{"formula": "CdPb₆S₇", "sg": "I4/mmm", "xc": "GW (G0W0 from r2SCAN)", "calculated band gap [eV]": 1.15}
{"formula": "Rb2LiCdF6", "sg": "Fm-3m", "case": "+0.5% biaxial strain in the (001) plane", "xc": "optB88-vdW", "calculated band gap [eV]": 0.00}
{"formula": "Sn₂AlNi₉", "sg": "I4/mmm", "case": "67% unlike-species pairs, I4/mmm ordering", "xc": "PBEsol", "calculated band gap [eV]": 0.00}
{"formula": "wolframite WNiO₄", "case": "AFM ↑↑↓↓", "xc": "HSE06", "calculated band gap [eV]": 3.74, "observed": "WNiO4 (wolframite, P2/c): band gap 2.97 eV"}
{"formula": "Pd₂NiLa₃Mg₃", "sg": "P6̄2m", "case": "+1% equibiaxial strain in (101̄0)", "xc": "HSE06", "calculated band gap [eV]": 0.00}
{"formula": "B2 AlPd", "sg": "Pm3̄m", "case": "-1% axial strain in the [111] direction", "xc": "HISS", "calculated band gap [eV]": 0.00}
{"formula": "SrCa2In4O9", "sg": "R32", "xc": "rSCAN", "calculated band gap [eV]": 2.17}
{"formula": "Sn₂MgO₃", "sg": "C2/m", "case": "-2% equibiaxial strain in (001)", "xc": "HSE06+D3", "calculated band gap [eV]": 2.19}
{"formula": "Ga₂Te₅", "sg": "I4/m", "xc": "evGW0@r2SCAN", "calculated band gap [eV]": 1.80, "observed": "Ga2Te5 (I4/m): smallest direct gap 1.36 eV (film, optical absorption corrected for scattering)"}
{"formula": "Au", "case": "(111) in-plane biaxial strain of +1.5%, no out-of-plane cell relaxation", "xc": "PBEsol", "calculated band gap [eV]": 0.00, "observed": "unstrained Au (Fm-3m): band gap 0 eV (a metal, no gap)"}
{"formula": "Zn₃Cd₂Se₃Te₂", "sg": "Cm", "xc": "HSE06", "calculated band gap [eV]": 1.58}
{"formula": "CdSrSSe", "sg": "R3m", "xc": "B1WC", "calculated band gap [eV]": 2.68}
{"formula": "Zr₂Mo₂S₅Te₃", "sg": "P3m1", "xc": "HISS", "calculated band gap [eV]": 0.00}
{"formula": "Ni₄LaSi", "sg": "Cmmm", "xc": "BLYP", "calculated band gap [eV]": 0.00}
{"formula": "Zr₂N₂Te", "sg": "P3̄m1", "case": "+1.5% axial strain in the [112̄0] direction", "xc": "HSE06", "calculated band gap [eV]": 0.00}
{"formula": "AgNCO", "sg": "P21/m", "case": "at 3 GPa", "xc": "TPSSh", "calculated band gap [eV]": 4.00}
{"formula": "Cr₃Ti₄C₂N₅", "sg": "R3m", "xc": "PBEsol", "calculated band gap [eV]": 0.00}
{"formula": "thiourea (CH4N2S)", "sg": "Pnma", "case": "at 8 GPa", "xc": "HSE06+D3", "calculated band gap [eV]": 3.98}
{"formula": "InPd₆Cr", "sg": "P4/mmm", "xc": "r²SCAN", "calculated band gap [eV]": 0.00}
{"formula": "Xe", "sg": "Fmmm", "xc": "DD-RSH-CAM", "calculated band gap [eV]": 10.43, "observed": "Xe (Fm-3m): band gap 9.28 eV (experimental value quoted from Haensel et al.)"}
{"formula": "B₅Al₃PSb₇", "sg": "Pmm2", "case": "-1.6% axial strain in the [100] direction", "xc": "vdW-DF2", "calculated band gap [eV]": 0.00}
{"formula": "Cu₂Pt", "sg": "P3̄m1", "xc": "LDA", "calculated band gap [eV]": 0.00}
{"formula": "Mg2Cd4Se5S", "sg": "P1", "xc": "TASK", "calculated band gap [eV]": 2.76}
{"formula": "GaInNSb", "sg": "P3m1", "case": "at 6 GPa", "xc": "optB88-vdW", "calculated band gap [eV]": 0.00}